A15 PtCr<sub>3</sub> (space group Pm-3n, No. 223), started as Pm-3n / rVV10 / volume 12.9 Å³/atom; vs measured: volume = 13.08 Å³/atom (diffraction)
NiPd<sub>4</sub>Pt<sub>3</sub>Si<sub>8</sub> (space group Pm, No. 6) / LDA / volume 14.2 Å³/atom
PbCd<sub>5</sub>S<sub>6</sub> (space group Cm, No. 8) / r²SCAN / volume 26.9 Å³/atom
B11 AgTi (space group P4/nmm, No. 129), +0.8% biaxial strain in the (110) plane / PBE / volume 17.7 Å³/atom; vs measured: unstrained AgTi (P4/mmm): volume = 17.17 Å³/atom (diffraction)
Mn<sub>21</sub>Ge<sub>2</sub>C<sub>6</sub> (space group Fm-3m, No. 225) / PBE / lattice constant a 10.46 Å
Ga7AlP6Sb2 (space group Pm), -1% biaxial strain in the (001) plane / GFN1-xTB (tight binding) / energy relative to the unstrained cell 1.719 meV/atom / mean in-plane stress, positive in tension -1.172 GPa
Al<sub>4</sub>YN<sub>5</sub> (space group Immm, No. 71) / LDA (remark: doubtful: it includes the strain energy of another functional's geometry) / formation energy -1.45 eV/atom
NiFeMn<sub>2</sub> (space group P4mm, No. 99), +4.5% uniaxial strain along [100], other dimensions held / PBEsol (remark: doubtful) / net magnetic moment 0.60 μB/atom
Ti<sub>4</sub>CN<sub>3</sub> (space group C2/m, No. 12) / optB88-vdW / calculated band gap 0.00 eV
CdSc (space group Pm-3m, No. 221), on the lattice of ScAg / PBEsol / mean distance to the nearest neighbour 2.928 Å / mean distance from the Cd site to its 8 nearest neighbours 2.928 Å
TiW (space group R-3m) / r²SCAN / formation energy 0.29 eV/atom
ordered Mg<sub>0.5</sub>Cd<sub>0.5</sub>S<sub>0.5</sub>Se<sub>0.5</sub> (space group Pmm2, No. 25), +0.5% uniaxial strain along [010] / PBEsol / volume 25.4 Å³/atom
AlN (space group P-6m2, No. 187) / LDA (remark: doubtful: it includes the strain energy of another functional's geometry) / formation energy -0.99 eV/atom; vs measured: AlN (P63mc): formation enthalpy = -75 kcal/mol (298 K)
ReMoSe<sub>4</sub> (space group P-6m2, No. 187) / r2SCAN+rVV10 / density of states within about 0.2 eV of the Fermi level 0.544 states/eV per atom
Nb<sub>2</sub>Ca<sub>2</sub>O<sub>7</sub> (space group Cmc2<sub>1</sub>, No. 36) / SevenNet-l3i5 (machine-learned potential) / shear modulus (Hill average) 46.39 GPa / Young's modulus (Hill average) 120.5 GPa / Poisson's ratio (Hill average) 0.299 / longitudinal speed of sound in a polycrystal 6.207 km/s / transverse speed of sound in a polycrystal 3.321 km/s / elastic Debye temperature 463.0 K
ordered CdSe<sub>0.5</sub>Te<sub>0.5</sub> (space group P3m1, No. 156), at 2 GPa / LDA / lowest optical phonon at the zone centre (negative if imaginary) 20.78 cm⁻¹
ordered Zr<sub>0.5</sub>Ti<sub>0.5</sub>Si<sub>2</sub> (space group P2/c, No. 13) / AM05 (remark: doubtful: it includes the strain energy of another functional's geometry) / formation energy -0.68 eV/atom
TaScBa<sub>2</sub>O<sub>6</sub> (space group P4/mmm, No. 123) / PBEsol (remark: doubtful) / hole mass (harmonic mean over directions) 1.634 m_e
NbSiC2 (space group P63mc) / rSCAN / density of states within about 0.4 eV of the Fermi level 0.328 states/eV per atom
LiCoPO4 (space group Pnma) / revPBE / largest spin moment on one atom 2.489 μB; vs measured: ordered moment = 3.54 μB (for Co, at a low temperature, by neutron diffraction, on a single crystal)
FeNi (space group Pm-3m, No. 221) / r2SCAN+rVV10 / net magnetic moment 1.87 μB/atom; vs measured: Fe0.5Ni0.5 (alloy, Fm-3m): saturation moment per atom = 1.65 μB (magnetisation)
PtTiSe<sub>4</sub> (space group P2/m, No. 10) / vdW-DF-cx / calculated band gap 0.00 eV
wurtzite BP (space group P6<sub>3</sub>mc, No. 186) / LDA / shear modulus (Hill average) 169.1 GPa / Young's modulus (Hill average) 384.8 GPa / elastic constant C11 428.1 GPa / elastic constant C12 67.01 GPa / elastic constant C13 30.26 GPa; vs measured: BP (F-43m): shear modulus = 157 GPa (polycrystal, derived from nanoindentation modulus and X-ray bulk modulus), Young's modulus = 324 GPa
CoPtNi2Si4 (space group Pm) / SevenNet-l3i5 (machine-learned potential) / formation energy -0.57 eV/atom
ordered In<sub>0.5</sub>Al<sub>0.5</sub>Sb (space group R3m, No. 160), -0.75% biaxial strain in the (0001) plane / MACE-MPA-0 (machine-learned potential) / volume 32.5 Å³/atom
Na<sub>6</sub>Cl<sub>5</sub>I (space group Cmmm, No. 65), +1% biaxial strain in the (001) plane / PET-MAD-S 1.6 (machine-learned potential) / volume 24.4 Å³/atom
HfSTe, sheet / CHGNet 0.3.0 (machine-learned potential) / mean in-plane Young's modulus of the sheet 25.91 N/m
PtO2 (space group P63mc) / PBE+D3(BJ) / volume 12.1 Å³/atom
Zr3TiO6Se2 (space group Pm) / PBE / formation energy -2.69 eV/atom
Pb<sub>2</sub>Co<sub>3</sub>Fe<sub>3</sub>C<sub>2</sub> (space group P-4m2, No. 115) / PET-OMat-S (machine-learned potential) / bulk modulus 124 GPa
phenacite-type Ge<sub>3</sub>N<sub>4</sub>, +2% biaxial strain in the (0001) plane / PET-OMat-S (machine-learned potential) / energy relative to the unstrained cell 11.99 meV/atom / mean in-plane stress, positive in tension 7.340 GPa
Na2Sb2TeSe3 (space group Pm), -2% biaxial strain in the (001) plane / PBEsol / longest distance from Na to its first shell of neighbours 3.148 Å / strain normal to the (001) plane 1.909 %